DFT results

Ba2Sn in Fm-3m | r2SCAN with spin–orbit coupling | r2SCAN gap with the coupling: 0.30 eV
CaAu2F12 in C2 | r2SCAN with spin–orbit coupling | r2SCAN gap with the coupling: 2.47 eV
PbCePa2O8 in I-4m2 | r2SCAN with spin–orbit coupling | r2SCAN gap with the coupling: 0.33 eV
CaB2TeO6 in R-3 | r2SCAN with spin–orbit coupling | r2SCAN gap with the coupling: 3.26 eV
RbMgAuTe2 in Cmme | r2SCAN with spin–orbit coupling | r2SCAN gap with the coupling: 2.21 eV
C12H6O4S4 in P21/c | r2SCAN with spin–orbit coupling | r2SCAN gap with the coupling: 1.19 eV
CaBi2Te4 in R-3m | r2SCAN with spin–orbit coupling | r2SCAN gap with the coupling: 0.05 eV
C16H11BrO in Pc | r2SCAN with spin–orbit coupling | r2SCAN gap with the coupling: 2.16 eV
NaLiPbBr4 in Imma | r2SCAN with spin–orbit coupling | r2SCAN gap with the coupling: 3.05 eV
InMo2O7F in P2/c | r2SCAN with spin–orbit coupling | r2SCAN gap with the coupling: 2.85 eV
BaSrGe in P4/nmm | r2SCAN with spin–orbit coupling | r2SCAN gap with the coupling: 0.05 eV
Na2MoTe4O12 in C2/c | r2SCAN with spin–orbit coupling | r2SCAN gap with the coupling: 2.81 eV
RbK2LuV2O8 in P-3m1 | r2SCAN with spin–orbit coupling | r2SCAN gap with the coupling: 3.77 eV
lithium beryllium phosphate (LiBePO4) in R3 | r2SCAN with spin–orbit coupling | r2SCAN gap with the coupling: 7.07 eV
K2SrGeCl6 in R3 | r2SCAN with spin–orbit coupling | r2SCAN gap with the coupling: 4.24 eV
triclinic silver dimolybdate | r2SCAN with spin–orbit coupling | r2SCAN gap with the coupling: 1.71 eV [experiment: band gap = 2.63 eV (diffuse reflectance)]
LaPtCl in R-3m | r2SCAN with spin–orbit coupling | r2SCAN gap with the coupling: 1.28 eV
Cs2CeCl8 in C2/m | r2SCAN with spin–orbit coupling | r2SCAN gap with the coupling: 1.68 eV
hexagonal lithium cadmium borate | r2SCAN with spin–orbit coupling | r2SCAN gap with the coupling: 2.73 eV
C6H16Cl4N4Pt in P21/c | r2SCAN with spin–orbit coupling | r2SCAN gap with the coupling: 2.08 eV
YMgAlS4 in Imma | r2SCAN with spin–orbit coupling | r2SCAN gap with the coupling: 1.62 eV
lithium orthotellurate (Li6TeO6) in R-3 | r2SCAN with spin–orbit coupling | r2SCAN gap with the coupling: 3.90 eV
LiScC in F-43m | r2SCAN with spin–orbit coupling | r2SCAN gap with the coupling: 1.26 eV
BaLaAlTe4 in P21/m | r2SCAN with spin–orbit coupling | r2SCAN gap with the coupling: 0.88 eV
C13H16N4OS in P-1 | r2SCAN with spin–orbit coupling | r2SCAN gap with the coupling: 2.35 eV
CdBe4Te5 in I-4m2 | r2SCAN with spin–orbit coupling | r2SCAN gap with the coupling: 1.90 eV
Tl2WBr8 in C2/m | r2SCAN with spin–orbit coupling | r2SCAN gap with the coupling: 0.00 eV
KBeAcF6 in P21/m | r2SCAN with spin–orbit coupling | r2SCAN gap with the coupling: 7.77 eV
Ba3GeSe5 in Pnma | r2SCAN with spin–orbit coupling | r2SCAN gap with the coupling: 1.76 eV
Tl2Hg3S4 in C2/c | r2SCAN with spin–orbit coupling | r2SCAN gap with the coupling: 1.79 eV [experiment: optical gap = 2.05 eV (at an unstated temperature)]
WMo3Te6Se2 in P3m1 | r2SCAN with spin–orbit coupling | r2SCAN gap with the coupling: 0.00 eV
KNaCuCl3 in Cmcm | r2SCAN with spin–orbit coupling | r2SCAN gap with the coupling: 2.72 eV